cubic PtCs2H6 (Fm-3m, No. 225), point defect Fe_{Pt}, site fraction 1/4
functional: PBEsol
calculated widest gap near the Fermi level: 1.853 eV
calculated gap between filled and empty levels: 0.000 eV

orthorhombic ordered Mg0.75Cd0.25F2 (Pmmm, No. 47), point defect Vac_{F}[0] (site 2 of 4), 36-atom supercell, elemental reference states
functional: PBE
remark: doubtful: it includes the strain energy of another functional's geometry
formation energy: 6.45 eV

anatase-type ZrO2 (I41/amd), (110) surface, 7.1 Å film
functional: PBE
remark: doubtful: it includes the strain energy of another functional's geometry
surface energy: 1.54 J/m2
observed: ZrO2 (monoclinic, P21/c): mean surface energy 1.9 J/m² (surface enthalpy, derived from experimental data)

orthorhombic FeAs2 (Pnnm, No. 58), (010) surface plane, d_slab = 17.6 Å
functional: rSCAN
remark: doubtful
electron affinity: 5.11 eV

orthorhombic ZnNi3Fe2 (Pmmm, No. 47), point defect Zn_{Ni}[0] (next to 8 Fe and 4 Ni), simulation box of 36 atoms
functional: r2SCAN+rVV10
density of states within about 0.4 eV of the Fermi level: 0.588 states/eV per atom
spin polarisation near the Fermi level: -50.35 %
net spin moment of the cell: 42.4 μB
largest spin moment on one atom: 2.887 μB

tetragonal Bi2O2Se (I4/mmm, No. 139), (101) surface plane, d_slab = 3.7 Å
functional: LDA
remark: doubtful: it includes the strain energy of another functional's geometry
surface energy: 0.51 J/m2

1H-CaAlSi (P-6m2), (11-20) surface, 10.5 Å film
functional: PBEsol
density of states within about 0.2 eV of the Fermi level: 0.467 states/eV per atom

orthorhombic PbSi2C3 (Imm2, No. 44), (100) surface plane, d_slab = 9.8 Å
functional: PW91
remark: doubtful: it includes the strain energy of another functional's geometry
surface energy: 2.08 J/m2

tetragonal BiAgCs2I5Br (I4mm, No. 107)
functional: PBEsol
mean electron effective mass: 0.21 m_e

1T-SnS2, 2D sheet, layer number N = 1
functional: r2SCAN+D3(BJ)
remark: doubtful: it includes the strain energy of another functional's geometry
formation energy: -0.51 eV/atom

cubic ZnMgRb2H6 (Fm-3m, No. 225)
functional: PET-MAD-S 1.6 (machine-learned potential)
volume: 12.9 Å³/atom

orthorhombic ordered InP0.25As0.75 (Amm2, No. 38), point defect Sn_{As} (site 2 of 2), doped with 8.33% tin
functional: LDA
remark: doubtful
net spin moment of the cell: 0.000 μB
largest spin moment on one atom: 0.000 μB

InTe (P63/mmc), sheet, 1 layer
functional: r2SCAN+D3(BJ)
remark: doubtful
mean electron effective mass: 0.34 m_e

tetragonal ZnCd2SSe2 (I-4m2, No. 119), point defect S_{i}[0], 30-atom supercell, elemental reference states
functional: r2SCAN+D4
remark: doubtful: it includes the strain energy of another functional's geometry
formation energy: 1.16 eV

rhombohedral ordered AlP0.5As0.5 (R3m, No. 160), point defect S_{As}, biaxial ε_∥ = +1.5% in (0001) ({111} in cubic indices), 1/7 substitution
functional: PBEsol
substitution energy: -0.06 eV

orthorhombic TiSiO4 (Cmmm, No. 65), point defect Vac_{Si}[0], 24-atom supercell, elemental reference states
functional: PBEsol
formation energy: 13.25 eV

monoclinic VTaN2 (Cm, No. 8)
functional: PBE
formation energy: -1.07 eV/atom

Ti, slab model of the (11-20) surface, approximately 9 Å thick
functional: PBEsol
remark: doubtful
density of states within about 0.2 eV of the Fermi level: 1.106 states/eV per atom

CuPt-ordered Ga2AsSb (R3m), (11-20) surface, 8.5 Å film
functional: PBE+D3(BJ)
calculated smallest direct gap: 0.839 eV
observed: bulk GaAs0.5Sb0.5 (alloy, F-43m): band gap 0.81 eV

HfZrCN (P3m1)
functional: PET-MAD-S 1.6 (machine-learned potential)
remark: without LO-TO splitting
highest zone-center phonon frequency: 690 cm-1

rhombohedral GaBN2 (R3m, No. 160), (11-20) surface plane, d_slab = 4.3 Å
functional: HSE06@PBE
ionization energy: 5.90 eV

hexagonal Pb3CuZr5 (P63/mcm, No. 193), point defect Ni_{Cu}, site fraction 1/4
functional: PBE
substitution energy: -0.29 eV

WRuO4 (Cmmm), (100) surface, 13.5 Å film
functional: RPBE
work function: 5.46 eV

ordered SnS0.5Se1.5, 2D sheet
functional: PBEsol+D3
remark: doubtful
electron affinity: 5.06 eV

trigonal AlScYN3 (P3m1, No. 156), (11-20) surface plane, d_slab = 9.5 Å
functional: LDA
ionization energy: 3.43 eV

thortveitite-type V2Mn2O7
functional: r2SCAN
volume: 12.4 Å³/atom
observed: volume 12.85 Å³/atom (diffraction)

ordered InSe0.75S0.25, point defect Cd_{In} (site 4 of 4) in a sheet, doped with 6.25% cadmium
functional: r2SCAN
remark: doubtful
ionization energy: 6.18 eV

ilmenite-type ZnGeO3 (R-3, No. 148), point defect Al_{Ge}, site fraction 1/8
functional: PBE
lattice constant a: 5.038 Å
lattice constant c: 13.99 Å
mean distance from the doped site to its 6 nearest neighbours: 1.939 Å
change in volume per atom: -0.628 %

orthorhombic Mn2CrO6 (Cmce, No. 64), 2D sheet, layer number N = 1
functional: LDA+U
ionization energy: 8.37 eV

rhombohedral TiMg2GeO6 (R3, No. 146), point defect Bi_{Ge}, site fraction 1/4
functional: LDA
net spin moment of the cell: 1 μB
largest spin moment on one atom: 0.203 μB

CsCl-type HgLi (Pm-3m, No. 221), point defect Li_{Hg}[0], simulation box of 32 atoms
functional: AM05
density of states within about 0.4 eV of the Fermi level: 0.296 states/eV per atom

tetragonal VHfSi (P4/nmm, No. 129), (100) surface plane, d_slab = 9.1 Å
functional: r2SCAN
density of states within about 0.2 eV of the Fermi level: 0.787 states/eV per atom